Simulation summary

formula  space group  case  method  remark  electron work function [eV]  measured
rock-salt GeC(001) slab  -  6.5-Å-thick slab  WC  -  4.67  -
hexagonal close-packed Zn(10-11) slab  -  8.3-Å-thick slab  DFT (PBE)  -  4.19  Zn (P63/mmc): work function = 4.3 eV (approximate value, photoelectric)
NbVC2(11-20) slab  P-6m2  9.1-Å-thick slab  DFT (PBEsol)  -  3.91  -
ScTeCl  -  Si_Sc in a sheet, doped with 25% silicon, biaxially strained in-plane by +1%  hybrid DFT (HSE06)  doubtful: the run may have ended in a false, metastable or unconverged electronic or spin state  4.99  -
AuPt(10-10) slab  R-3m  6.5-Å-thick slab  DFT (PBEsol)  -  5.63  -
CuCo(11-20) slab  P-6m2  7.4-Å-thick slab  DFT (PBEsol)  -  4.53  -
BiNa3(110) slab  Fm-3m  8.1-Å-thick slab  DFT (PBEsol)  -  3.58  -
tetragonal WSi2(001) slab  I4/mmm  7.8-Å-thick slab  DFT (PBEsol)  -  4.56  WSi2 (I4/mmm): work function = 4.7 eV (300 K)
Bi4S3Te3  -  P_S (3-fold site) in a sheet, 1 out of 6  DFT (r2SCAN)  doubtful  5.91  -
CoAl6  -  (100) film, about 9 Å thick ({310} on the underlying cubic axes)  revPBE  -  4.05  -
AlCo  -  film with its surfaces parallel to the (110) planes, approximately 10 Å thick  DFT (PBEsol)  -  4.95  -
GaAl3  P21/m  (100) surface, 6.6 Å film  DFT (PBE)  -  4.21  -
CaRuO3  Pnma  (100) surface, 11.1 Å film  DFT (r2SCAN)  doubtful  4.47  -
TiZrSi2(100) slab  Pmn21  3.7-Å-thick slab  optB88-vdW  -  4.23  -
RhK2F6(10-10) slab  P-3m1  9.9-Å-thick slab  DFT (PBEsol)  -  5.27  -
SnVSe4  P2/m  isolated sheet, thickness 1 layer  DFT (LDA)  -  5.63  -
delta-WN  P-6m2  (11-20) surface, 10.0 Å film  DFT (PBE)  -  4.45  WN (phase not stated): work function = 5 eV
AuBi2  Fm-3m  (111) surface, 4.1 Å film  DFT (PBE)  -  4.01  -
WP2  C2/m  (110) surface, 11.6 Å film  DFT (PBEsol)  -  4.96  -
MoWTa(010) slab  Fmm2  11.3-Å-thick slab  DFT (PBEsol)  -  4.76  -
Mo2Ti(010) slab  P21/m  8.8-Å-thick slab  DFT (PBEsol)  -  4.56  -
SnHf(11-20) slab  R-3m  11.2-Å-thick slab  DFT (PBEsol)  -  3.64  -
gamma′-Co3Nb(111) slab  -  8.3-Å-thick slab  DFT (PBE)  -  4.84  -
C  R-3m  isolated sheet, 2-layer-thick film  DFT (LDA)  doubtful  4.50  C (bilayer graphene, P63/mmc): work function = 4.69 eV (few layers, 2 layers, 300 K, scanning Kelvin probe microscopy)